[DFT (r2SCAN)] Au2GaSb (R3m): formation energy = -0.07 eV atom⁻¹
[DFT (r2SCAN)] C6GeSi5 (P3m1, #156): formation energy = -0.23 eV atom⁻¹
[r2SCAN+rVV10] 1T-MnSe2: formation energy = -0.70 eV atom⁻¹ [experimental value: MnSe2 (Pa-3): formation enthalpy = -40 kcal/mol, or -0.578 eV/atom]
[hybrid DFT (HSE06)] trigonal LiNbO3: formation energy = -2.66 eV atom⁻¹ [experimental value: formation enthalpy = -1342 kJ/mol (rhombohedral, powder, 298 K, oxide melt solution calorimetry with thermochemical cycle)]